compound & symmetry & case & theory & remark & result & expt. \\
\hline
Mo2 O7 Rb2 & P$\bar{3}$m1 & - & r2SCAN & - & modulus of rigidity (G) 8 GPa; E 21 GPa & - \\
In2 Si1 Te1 & I$\bar{4}$2d & temperature: 300, bands: hse06, carriers: electrons, doping: 19 & strained cells' levels (r²SCAN, without spin-orbit coupling) & - & deformation potential constant E$_{1}$ for electrons 6.4 eV & - \\
Ba1 O3 Se1 & R3m & - & r2SCAN & without LO-TO splitting & ω$_{max}$(Γ) 752 cm⁻¹ & - \\
Ra3 Sn1 & Pnma & - & r2SCAN & - & magnetic moment 0.00 Bohr magnetons per atom & - \\
CaLaY2Te4 & P4/mmm & - & PBEsol & - & magnetic moment 0.00 Bohr magnetons per atom & - \\
F1 Sb1 Se2 Sn1 & P2$_{1}$/m & - & HSE06+D3 & - & calculated smallest direct band-gap energy E$_{g}$,dir 1.76 eV; theoretical density 5.72 g cm⁻³ & - \\
B2 W3 & Immm & - & PBEsol & - & calculated E$_{g}$ 0.00 eV & - \\
C2 Hf3 N1 & Immm & spin-orbit: if heavy & the Boltzmann equation for a metal (on r²SCAN's electron-phonon coupling, with PBEsol's spin-orbit correction) & - & resistivity due to electron-phonon scattering at 300 K 11.54 μΩ·cm; ρ$_{ph}$(300 K) along the best-conducting direction (r2SCAN, SOC-corrected where applicable) 10.65 μΩ·cm; ρ$_{max}$/ρ$_{min}$ over directions (r2SCAN, SOC-corrected where applicable) 1.17; electron MFP at 300 K (r²SCAN, incl. SOC correction if any) 12.4 nm; Drude relaxation time at 300 K (r2SCAN, with any spin-orbit correction) 12.6 fs; 300 K resistivity of 8-nm-wide square nanowires from r2SCAN, corrected for spin-orbit interaction where applicable 18.6 μΩ·cm & - \\
ordered Mg$_{0.5}$Zn$_{0.5}$Te & I$\bar{4}$2d & wavelength: 355, thickness: 2000, diameter: 80, bias: 5, gap: HSE06, bands: semilocal, shift: 0.91 & HSE06, with r²SCAN's spin-orbit correction and a shift set by hand & with an input set by hand & calculated absorber energy bandgap (E$_{g}$) in the photodiode 3.45 eV & - \\
Hg1 P2 & Pna2$_{1}$ & temperature: 300 & r²SCAN+rVV10 & - & lattice thermal conductivity along the most conductive direction at 300 K (BTE, r2SCAN) 2.66 W/m-K; isotopically pure average lattice thermal conductivity at 300 K (r2SCAN, BTE) 2.13 W/m-K; τ$_{4ph}$⁻¹/τ$_{tot}$⁻¹ for heat-carrying modes (r2SCAN-BTE, T = 300 K) 15.7 %; phonon MFP at 50% of cumulative κ$_{L}$ at 300 K from the Boltzmann transport equation with r2SCAN 104.2 nm; r2SCAN phonon thermal conductivity in the a direction at 300 K from Boltzmann transport theory 2.22 W/m-K; b-axis lattice thermal conductivity at 300 K from the Boltzmann transport equation with r2SCAN 1.48 W/m-K & - \\
X2-Sc2SiO5 & C2/c & - & r2SCAN & - & average volume per atom 11.7 A^3/atom & - \\
B4 Sc1 Ti1 & P6/mmm & - & phonons alone in r²SCAN, at 300 K & - & electron mean free path λ at 300 K (r2SCAN) 17.2 nm & - \\
LiBO2 & P21/c & - & HSE06, on the structure from r²SCAN, of the electrons alone, at long wavelengths & - & HSE06 birefringence 0.129; n (HSE06) 1.568 & - \\
Nb1 Ru2 Y2 & C2/c & - & anisotropic Eliashberg theory in r²SCAN & - & T$_{c}$ (anisotropic Eliashberg, r2SCAN) 2.6 K & - \\
NdAlO3 & R-3c & - & HSE06 & 4f levels left out & calculated smallest direct band-gap energy E$_{g}$,dir 5.76 eV & - \\
La1 N4 Nb1 Zn2 & I$\bar{4}$2m & - & HSE06 & - & calculated smallest direct band-gap energy E$_{g}$,dir 3.49 eV; calculated electronic band gap E$_{g}$ with SOC included 2.49 eV & - \\
h-GaTe & - & - & HSE06 & - & calculated E$_{g}$ 0.89 eV & GaTe (P63/mmc): smallest direct gap 1.45 eV (film, optical transmission) \\
Ag2HgO2 & C2/m & - & r²SCAN+rVV10 & - & magnetic moment 0.00 Bohr magnetons per atom & - \\
Cu4 Na8 O16 Sn1 Ti3 & P$\bar{1}$ & - & r²SCAN+U & - & lowest optical phonon frequency ω$_{opt}$(Γ) 99 cm⁻¹ & - \\
cubic BN & - & - & RPA on RPBE's orbitals, for r²SCAN's lowest face & - & RPA surface energy 3.23 J/m2 & - \\
Si1 Te8 W4 (100) & F$\bar{4}$3m & - & r²SCAN+rVV10 & - & surface energy per unit area 0.50 J/m2 & - \\
Nb1 O6 Tl1 W1 & F$\bar{4}$3m & - & r²SCAN+U & - & average volume per atom 13.5 A^3/atom & - \\
Li1 Sb1 Se2 & Fd$\bar{3}$m & carriers: both & HSE06 with spin-orbit coupling where it matters, over all directions & - & electron effective mass 0.31 m₀ & - \\
Ca3 O4 Y1 & I4/mmm & - & r²SCAN, from the optical spectrum & - & Drude plasma energy ħω_p 4.11 eV & - \\